When tetragonal Pb2AlNbO6 (lead aluminum niobium oxide) (I4/m) is calculated with r2SCAN, the volume is 12.1 Å³ per atom.
We ran r2SCAN on orthorhombic Ti-Ru compound Ti2Ru (Cmcm) and found that its volume is 15.2 Å³ per atom.
Measurements on H4NF (P63mc) find a volume of 10.17 Å³/atom (diffraction). We ran r2SCAN on H4NF-III and found that its volume is 5.8 Å³ per atom.
We ran PET-OMat-S (machine-learned potential) on cubic Ba-Na-Mg compound BaNa2Mg (Fm-3m) and found that its volume is 37.7 Å³ per atom.
When orthorhombic Cd3Zn2Se2Te3 (Imm2) (+1% (010) biaxial strain) is calculated with HSE12+SOC, the volume is 30.3 Å³ per atom.
We ran r2SCAN on orthorhombic Cd2Hg2ZnSe5 (cadmium mercury zinc selenide) (Imm2) and found that its volume is 27.8 Å³ per atom.
When CsNaS (P4/nmm) is measured, the volume is 30.43 Å³/atom (diffraction). We ran AM05 on tetragonal CsNaS (cesium sodium sulfide) (P4_2/mmc) and found that its volume is 36.5 Å³ per atom.
When VPd (P4/mmm) is calculated with HISS+SOC, the volume is 13.7 Å³ per atom.